Calculated properties

## Pt2NiPdGe2Si2 (Pm)
GGA-PBE results
remark: doubtful: it includes the strain energy of another functional's geometry
heat of formation: -0.48 eV/atom

## LiPdIn2 (Fm-3m)
r²SCAN results
frequency of the lowest Γ-point optical mode (negative values denote imaginary frequencies): 118.8 cm^-1

## ZrWCu6 (Pmm2)
MACE-MPA-0 (machine-learned potential) results
cell volume per atom: 13.6 Å3/atom

## L10 PtFe (P4/mmm)
AM05 results
magnetization M: 1.60 μB/atom
experimental value: net moment = 1.7 μB/atom

## TiFeO3 (R3c)
MACE-MPA-0 (machine-learned potential) results
structural energy difference relative to the R-3 form: 41.26 meV atom⁻¹

## Hf2Pd3AlCl2 (I-4m2)
PBE+D3(BJ) results
cell volume per atom: 19.8 Å3/atom

## B5N2As3 (Imm2)
GFN1-xTB (tight binding) results
bulk elastic modulus: 206 GPa

## ReSSe (P-6m2)
PBE+D3(BJ) results
frequency of the lowest Γ-point optical mode (negative values denote imaginary frequencies): 29.19 cm^-1